Simulation summary

crystal & symmetry & system & method & remark & result & experiment \\
\hline
monoclinic TaNbO5 & C2/m, no. 12 & +1% strain applied along the [010] axis & DFT (PBE) & - & energy relative to the unstrained cell 2.642 meV/atom; uniaxial stress, positive in tension 6.289 GPa & - \\
Al8P7As & Cm & - & DFT (LDA) & - & hole mass (harmonic mean over directions) 0.322 m_e & - \\
TaNb3CO3 & R3m & - & MACE-MPA-0 (machine-learned potential) & - & volume 11.2 Å³/atom & - \\
RuNbO4 & Cmmm & +2.4% biaxial strain in the (100) plane & DFT (PBEsol) & - & net magnetic moment 0.00 μB/atom & - \\
ilmenite-type lithium niobate & R-3, no. 148 & ε_biax = +2.4% in the (10-10) plane & PET-OMAD-S (machine-learned potential) & - & energy relative to the unstrained cell 5.063 meV/atom; mean in-plane stress, positive in tension 2.912 GPa & - \\
monoclinic ordered W0.5Mo0.5O3 & P21, no. 4 & ε_biax = -1% in the (001) plane & DFT (PBE) & - & energy relative to the unstrained cell 1.275 meV/atom; mean in-plane stress, positive in tension 0.545 GPa & - \\
trigonal Co2PdNi3 & P3m1, no. 156 & ε_biax = -1.5% in the (0001) plane & DFT (PBEsol) & - & lattice constant a 2.487 Å; lattice constant c 12.32 Å; density 10.07 g/cm³; mean distance to the nearest neighbour 2.438 Å; shortest distance from Pd to its first shell of neighbours 2.487 Å; longest distance from Pd to its first shell of neighbours 2.643 Å & - \\
trigonal Ge2Sc2Te5 & P-3m1, no. 164 & -0.75% strain applied along the [0001] axis & rev-vdW-DF2 & - & computed band gap 0.64 eV & - \\
rhombohedral Li16Ta2As8O & R-3, no. 148 & - & HSE06@PBE & - & computed smallest direct gap 2.416 eV & - \\
hexagonal NbMoN2 & P-6m2, no. 187 & sheared by +4.5% between the [0001] and [1-100] axes & PET-OMat-S (machine-learned potential) & - & energy relative to the unstrained cell 16.25 meV/atom; shear stress 10.88 GPa & - \\
tausonite (strontium titanate) & - & at a pressure of 3 GPa & DFT (PBE) & - & lattice constant a 3.919 Å; density 5.063 g/cm³; mean distance to the nearest neighbour 2.122 Å & SrTiO3 (Pm-3m) at ambient pressure: density 5.117 g/cm³ (single crystal); SrTiO3 (cubic perovskite, Pm-3m) at ambient pressure: a = 3.897 Å \\
orthorhombic Ti4Hf4CN7 & Amm2, no. 38 & at a pressure of 5 GPa & PBE+rVV10L & - & density of states within about 0.4 eV of the Fermi level 0.327 states/eV per atom & - \\
tetragonal BaPbZr2O6 & P4/mmm, no. 123 & - & DFT (PBE) & doubtful: it includes the strain energy of another functional's geometry & formation energy -2.86 eV/atom & - \\
trigonal Ge6S5Se & P-3m1, no. 164 & - & PET-OMAD-S (machine-learned potential) & - & formation energy -0.27 eV/atom & - \\
tetragonal ordered Ba0.5Sr0.5TiO3 & P4mm, no. 99 & - & DFT (PBEsol) & - & volume 12.3 Å³/atom & - \\
hexagonal ordered AlSe0.5S0.5 & P-6m2, no. 187 & ε_biax = -1.2% in the (0001) plane & DFT (LDA) & - & computed smallest direct gap 2.263 eV & - \\
tetragonal HfWO5 & I4mm, no. 107 & - & r2SCAN+rVV10 & - & mean electron effective mass 0.48 m_e & - \\
In6Se5S & - & atomically thin sheet, uniaxially strained by -1% along a shortest lattice vector & r2SCAN+D3(BJ) & - & electron affinity 4.20 eV & - \\
monoclinic CoPt2NiSi4 & Pm, no. 6 & ε_biax = +1.5% in the (001) plane & DFT (PBEsol) & - & volume 13.4 Å³/atom & - \\
monoclinic ordered Hf0.5Zr0.5O2 & P21, no. 4 & ε_biax = -1.6% in the (100) plane & DFT (PBE) & - & energy relative to the unstrained cell 7.950 meV/atom; mean in-plane stress, positive in tension -6.519 GPa & - \\
WMoS4 & P-6m2 & - & TASK & - & computed smallest direct gap 1.668 eV & WMoS4 (alloy, P63/mmc): smallest direct gap 1.85 eV (photoluminescence) \\
monoclinic Co3NiSi4 & P21, no. 4 & - & DFT (PBE) & - & lattice constant a 4.453 Å; lattice constant b 4.459 Å; lattice constant c 8.921 Å; density 6.522 g/cm³; mean distance to the nearest neighbour 2.333 Å; β of the conventional cell 90.19 ° & - \\
ilmenite-type zinc metastannate & - & - & hybrid DFT (HSE06) & - & computed smallest direct gap 3.296 eV & optical gap 3.7 eV (at an unstated temperature, by optical absorption) \\
Mg2SSe & R3m & - & DFT (PBEsol) & - & mean electron effective mass 0.22 m_e & - \\
monoclinic Bi4NO4Br & C2/m, no. 12 & -4.5% [010] uniaxial strain, lateral dimensions fixed & PET-OMat-S+D3(BJ) (machine-learned potential) & - & energy relative to the unstrained cell 17.12 meV/atom; uniaxial stress, positive in tension -7.044 GPa & - \\
InGaS2 & - & sheet, on the lattice of InGaSe2 & DFT (r2SCAN) & doubtful & ionization energy 6.41 eV & - \\
tetragonal RuWO5 & I4mm, no. 107 & sheared by +0.75% between the [100] and [001] axes & DFT (PBEsol) & - & net magnetic moment 0.13 μB/atom & - \\
rhombohedral GaB4N3P2 & R3m, no. 160 & ε_biax = +2% in the (0001) plane & DFT (PBEsol) & - & energy relative to the unstrained cell 10.40 meV/atom; mean in-plane stress, positive in tension 8.879 GPa & - \\
trigonal ordered ZnS0.5Te0.5 & P3m1, no. 156 & ε_biax = -0.75% in the (11-20) plane & PET-OMat-S (machine-learned potential) & - & lowest optical phonon at the zone centre (negative if imaginary) 41.50 cm⁻¹ & - \\
orthorhombic ordered W0.5Mo0.5S1.5Te0.5 & Imm2, no. 44 & ε_biax = -1.5% in the (010) plane & PBE+D3(BJ) & - & volume 18.8 Å³/atom & - \\
orthorhombic IrPtSi2 & Pmn21, no. 31 & - & DFT (PBE) & - & formation energy -0.70 eV/atom & - \\
trigonal PbAl2HfO6 & P-3m1, no. 164 & - & SevenNet-l3i5 (machine-learned potential) & - & volume 12.5 Å³/atom & - \\